According to PET-OMat-S (machine-learned potential), MoTi3Nb2N6 (space group P4/mmm) has a volume of 10.2 Å³/atom.
According to PET-OMat-S (machine-learned potential), PbSnSe2 (space group P4/mmm) has an elastic constant C44 of 12.33 GPa, a Poisson's ratio (Hill average) of 0.292, a longitudinal speed of sound in a polycrystal of 3.327 km/s, a transverse speed of sound in a polycrystal of 1.804 km/s and an elastic Debye temperature of 195.1 K.
According to DFT-PBEsol, a two-dimensional structure of GaSe (+1.5% uniaxial strain along a shortest lattice vector, other dimensions held) has a hole mass (harmonic mean over directions) of 2.805 m_e, an energy relative to the unstrained cell of 1.367 meV/atom and a uniaxial stress, positive in tension of 1.084 N/m.
According to MACE-MPA-0 (machine-learned potential), a sheet of GeSb2Te4 (remark: without LO-TO splitting) has a highest zone-center phonon of 182 cm-1.
At the r2SCAN+SOC level, ThCu2Ge2 (space group I4/mmm) (on the lattice of ThPt2Ge2) shows a density of states within about 0.2 eV of the Fermi level of 0.275 states/eV per atom.
At the DFT-PBEsol level, Pd3Ru2PtSi3 (space group Amm2) shows a formation energy of -0.56 eV/atom.
At the DFT-PBE level, ZrSiC2 (space group P3m1) (+1% uniaxial strain along [1-100]) (remark: doubtful) shows a mean electronic relative permittivity of 16.06 and a long-wavelength refractive index (mean over directions) of 4.008.
According to DFT-PBE, ScGa2AlO6 (space group R3) (-1.5% biaxial strain in the (0001) plane) has a lattice constant a of 4.996 Å, a lattice constant c of 13.87 Å, a density of 5.109 g/cm³, a mean distance to the nearest neighbour of 1.924 Å, a shortest distance from Ga to its first shell of neighbours of 1.943 Å and a longest distance from Ga to its first shell of neighbours of 2.134 Å.
At the DFT-PBEsol level, TiMoCSn (space group Pmm2) (at 3 GPa) shows a volume of 16.8 Å³/atom.
According to DFT-r2SCAN, Ca2HfSnO6 (space group Pmm2) (remark: doubtful) has a hole mass (harmonic mean over directions) of 1.605 m_e.
At the DFT-r2SCAN level, Na2ZnGe (space group Cmcm) (+1.2% shear strain between [010] and [100]) (remark: doubtful) shows a density of states within about 0.2 eV of the Fermi level of 0.062 states/eV per atom.
At the HSE06@PBE level, Ga2AlN3 (space group P3m1) shows a computed smallest direct gap of 3.652 eV. In experiments on Ga2AlN3 (alloy, P63mc), the band gap is 4.09 eV (film, photoluminescence peak).
According to DFT-PBEsol, CdZnS2 (space group P-4m2) (on the lattice of CdZnSe2) has a mean distance to the nearest neighbour of 2.496 Å and a mean distance from the S site to its 4 nearest neighbours of 2.536 Å.
According to DFT-PBEsol, LiCu3Al4O8 (space group C2) (-1.5% biaxial strain in the (010) plane, other dimensions held) has a computed smallest direct gap of 1.383 eV.
According to DFT-PBEsol, GeS (space group R3m) has a computed band gap of 0.42 eV. Experiment gives GeS (orthorhombic layered, Pnma) a band gap of 1.69 eV (80 K, optical absorption).
According to DFT-PBEsol, Ba3Ti2O7 (space group Fmm2) has a computed smallest direct gap of 2.220 eV.
According to DFT-r2SCAN, TaWN2 (space group P3m1) (-2% uniaxial strain along [0001]) has a volume of 12.5 Å³/atom.
At the DFT-PBE level, a two-dimensional structure of Bi2Te3 (-1% biaxial strain in its plane) (remark: without LO-TO splitting) shows a highest zone-center phonon of 144 cm-1.
According to vdW-DF-cx, ReSSe (space group P-3m1) has a lowest optical phonon at the zone centre (negative if imaginary) of 25.34 cm⁻¹.
At the DFT-PBE level, HfZrSe4 (space group I-4m2) (-3% uniaxial strain along [001]) shows a volume of 26.4 Å³/atom.
According to DFT (LDA), Mg5SSe4 (space group R3m) has a volume of 25.2 Å³/atom.
At the DFT-r2SCAN level, MoSSe (space group P63mc) (remark: doubtful: it includes the strain energy of another functional's geometry) shows a formation energy of -0.86 eV/atom.
According to MACE-MPA-0 (machine-learned potential), La3NbO7 (space group Cmcm) (-4.5% uniaxial strain along [100]) has an energy relative to the unstrained cell of 17.01 meV/atom and a uniaxial stress, positive in tension of -7.520 GPa.
According to DFT-r2SCAN, ScPb2TaO6 (space group Pmm2) (remark: doubtful) has a hole mass (harmonic mean over directions) of 0.564 m_e.
According to DFT-PBEsol, TiW2Ge3Si3 (space group Cm) has a mean distance from the Ti site to its 10 nearest neighbours of 2.669 Å.
According to DFT (LDA), Mg3ZnO4 (space group Pm-3m) has a volume of 9.3 Å³/atom.
At the PET-OMat-S (machine-learned potential) level, HgZnAl6 (space group P4/mmm) (-1.2% biaxial strain in the (110) plane) shows a volume of 17.4 Å³/atom.
According to DFT-PBE, Pb6S3SeTe2 (space group C2/m) (+1% biaxial strain in the (100) plane) has a longest distance from Se to its first shell of neighbours of 3.156 Å and a strain normal to the (100) plane of -0.707 %.
According to DFT-PBE, Si2GeSb4 (space group P21/m) has a volume of 33.0 Å³/atom.
According to GW (G₀W₀@PBE), galena (PbS) (+1.5% uniaxial strain along [001]) has a computed smallest direct gap of 0.667 eV. Measurements on unstrained PbS (rocksalt, Fm-3m) find a smallest direct gap of 0.41 eV (300 K).
According to DFT-PBEsol, MnCoPdNi (space group Pmm2) (+2.25% biaxial strain in the (100) plane, other dimensions held) has a magnetic moment of 1.58 μB/atom.
At the DFT (LDA) level, IrMn (space group P4/mmm) (+3% uniaxial strain along [110]) shows a volume of 12.3 Å³/atom. In the lab, unstrained IrMn (P4/mmm) shows a volume of 13.53 Å³/atom (diffraction).